1. Si4Sn3Ge (space group Pm-3m): PBE ρ 5.211 g/cc, average nearest-neighbor distance 2.783 Å, lattice parameter a 5.566 Å, mean separation ⟨d⟩ between tin and its 6 closest neighbors 2.783 Å, mean separation ⟨d⟩ between germanium and its 6 closest neighbors 2.783 Å
2. cubic LaIn3 (space group Pm-3m): PBE+D3(BJ) (remark: doubtful) mean Fermi speed 4.822 10⁵ m/s
3. monoclinic HfZr2In3C6 (space group Pm): MS2 (remark: doubtful: it includes the strain energy of another functional's geometry) ΔEf 0.39 eV per atom
4. tetragonal ordered Zn0.5Hg0.5Te (space group P-4m2): MACE-MPA-0 (machine-learned potential) θD from the mean sound velocity 162.9 K
5. Bi2Te3, sheet: PBE+rVV10L conduction band minimum below the vacuum level 4.55 eV
6. GeSi2C2Sn (space group Cm), Sb substituting for Si, 1 in 10: PBEsol lattice parameter a 5.915 Å, unit-cell edge length b 11.61 Å, c 3.138 Å, average distance from the dopant site to its 3 nearest neighbors 2.116 Å, relative change in mean atomic volume 3.622 %
7. lautite (CuAsS) (space group Pnma): r²SCAN density of states within about 0.4 eV of the Fermi energy 0.080 states/eV per atom
8. tetragonal ordered Ge0.5Si0.5O2 (space group I-4), Sb dopant on a Si site (Sb_Si), 1-in-5 replacement: PBE+D3(BJ) total magnetic moment per cell 1 μB, largest atomic spin magnetic moment 0.125 μB
9. orthorhombic lanthanum tantalate (space group Cmc21), (010) slab, 15.0 Å slab: PBE conduction band minimum below the vacuum level 2.78 eV
10. TiCo6Ge6 (space group P6/mmm), (10-11) surface, 3.8 Å film: r²SCAN (remark: doubtful: it includes the strain energy of another functional's geometry) surface formation energy 1.57 J m⁻²
11. monoclinic ordered MoS0.75Te1.25 (space group Cm): HSE06 computed widest band gap in the vicinity of the Fermi level 0.985 eV, computed energy gap between occupied and unoccupied states 0.985 eV
12. zinc-blende GaN (space group F-43m), (110) surface, 6.4 Å film: PBE IP 5.76 eV [measured: GaN (P63mc): ionisation energy 7.5 eV (p-type; sum of electron affinity and band gap)]
13. beta-cobalt: PBE density of states within about 0.4 eV of the Fermi energy 1.148 states/eV per atom, degree of spin polarisation around EF -59.24 %, largest atomic spin magnetic moment 1.624 μB [measured: Co (cubic close-packed (fcc), nanocrystalline, Fm-3m): ordered moment 1.8 μB (film, 21.6 nm, for Co, 300 K, SQUID magnetometry)]
14. rock salt ytterbium monosulfide, (001) slab, 8.5 Å slab: r²SCAN (remark: 4f levels left out) conduction band minimum below the vacuum level 2.30 eV
15. rhombohedral PdCuSi3Ge (space group R3m): r2SCAN+rVV10 ΔEf 0.05 eV per atom
16. orthorhombic ordered Ta0.5Nb0.5Sb (space group Imm2), (010) slab, 7.5 Å slab: r²SCAN work function Φ 4.55 eV
17. In4AlP2As3 (space group I-4m2), (100) surface, 4.2 Å film: vdW-DF-cx IP 5.21 eV
18. monoclinic YScSi2O7 (space group C2), Bi dopant on a Si site (Bi_Si), 1-in-6 replacement: LDA total magnetic moment per cell 1 μB, largest atomic spin magnetic moment 0.285 μB
19. HfPtS4 (space group P2/m): HSE06 (remark: doubtful: the cell's symmetry or starting geometry may have kept it from a lower structure) computed lowest direct bandgap 1.842 eV
20. monoclinic aluminium niobate (space group P21): PBEsol computed lowest direct bandgap 2.721 eV
21. trigonal Cs4IrPtF12 (space group P-3m1): r²SCAN largest atomic spin magnetic moment 0.535 μB
22. cubic Li2AgPb (space group F-43m), (110) slab, 7.0 Å slab: PBEsol work function Φ 3.94 eV
23. trigonal Zn3SSeTe (space group P3m1), (11-20) slab, 8.1 Å slab: MACE-MPA-0 (machine-learned potential) surface formation energy 0.21 J m⁻²
24. W2MoS6, neutral S vacancy (next to 3 W) in a sheet, 27-atom cell, from the pure elements: PBEsol E_form 3.01 eV